Computed values

* cubic Sr₂CaMoO₆ [Fm3̄m]: GGA-PBE volume 14 Å³/atom; vs expt.: Sr2CaMoO6 (P21/c): volume 13.79 Å³/atom (diffraction)
* trigonal GaAlPSb [P3m1]: PET-OMAD-S (machine-learned potential) volume 24 Å³/atom
* ZnO [P42/mnm]: DFT-LDA volume 12 Å³/atom; vs expt.: ZnO (P63mc): volume 11.80 Å³/atom (diffraction)
* FeB-type hafnium monosilicide [Pnma]: GGA-PBE volume 17 Å³/atom; vs expt.: volume 16.97 Å³/atom (diffraction)